DFT results

At the Vashishta (force field) level, WZ indium monophosphide (+1.2% [0001] uniaxial strain) shows a cell volume per atom of 26.0 Å3/atom. When unstrained InP (F-43m) is measured, the volume is 25.03 Å³/atom (diffraction). At the MEAM (force field) level, tetragonal MnCo in P4/mmm (biaxially strained by -3% in the (110) plane) shows a cell volume per atom of 11.2 Å3/atom.